hexagonal GaNi3Te2 [P63/mmc, hexagonal] by r2SCAN+rVV10 => volume 18.1 Å³/atom
Y4RuIr3 [I4/mmm] by r²SCAN => volume 19.8 Å³/atom
hexagonal Pd6BaSi4 [P-6m2, hexagonal] by r²SCAN => volume 16.2 Å³/atom
rhombohedral TiSc2CaO6 [R3, rhombohedral] by r²SCAN => volume 11.8 Å³/atom
rhombohedral AlGdCO [R-3m, rhombohedral] by r²SCAN => volume 13.8 Å³/atom
cubic SnAuLaSr [F-43m, cubic] by r²SCAN => volume 29.9 Å³/atom
monoclinic PaTlOBr4 [C2/m, monoclinic] by r2SCAN+rVV10 => volume 30.2 Å³/atom
tetragonal Ga4Zn3RhSr2 [P-4m2, tetragonal] by r²SCAN => volume 19.9 Å³/atom
V2MoFe [P4/mmm] by r²SCAN => volume 13.5 Å³/atom
Rb2KZnBr5 [I4/mcm] by r2SCAN+rVV10 => volume 33.2 Å³/atom
rhombohedral InAu4Ca3 [R-3m, rhombohedral] by r²SCAN => volume 22.5 Å³/atom
triclinic Mo4La3O16F [P-1, triclinic] by r²SCAN => volume 15.5 Å³/atom
CuFeCl4 [P-42c] by r2SCAN+U+rVV10 => volume 23.4 Å³/atom
orthorhombic GaYSr [Pnma, orthorhombic] by r²SCAN => volume 30.7 Å³/atom
rhombohedral In2NdRbI6 [R3, rhombohedral] by r2SCAN+rVV10 => volume 46.9 Å³/atom
monoclinic AlAu6Cu2 [C2/m, monoclinic] by r²SCAN => volume 15.9 Å³/atom
orthorhombic GaY2Ge [Amm2, orthorhombic] by r²SCAN => volume 23.2 Å³/atom
LaNi3PdB [P6/mmm] by r²SCAN => volume 13.8 Å³/atom
tetragonal MnCoS2 [P-4m2, tetragonal] by r2SCAN+rVV10 => volume 18.9 Å³/atom
monoclinic Bi2La4N [P21/m, monoclinic] by r2SCAN+rVV10 => volume 31.5 Å³/atom
monoclinic AlMo5 [C2/m, monoclinic] by r²SCAN => volume 15.5 Å³/atom
tetragonal RhZr3 [P4/mmm, tetragonal] by r²SCAN => volume 20.2 Å³/atom
orthorhombic CrFeMg14O16 [Pmmm, orthorhombic] by r2SCAN+U => volume 9.5 Å³/atom
monoclinic SrHPO3·H2O [P21/c, monoclinic] by r2SCAN+rVV10 => volume 11.2 Å³/atom [experimental value: volume 11.58 Å³/atom (diffraction)]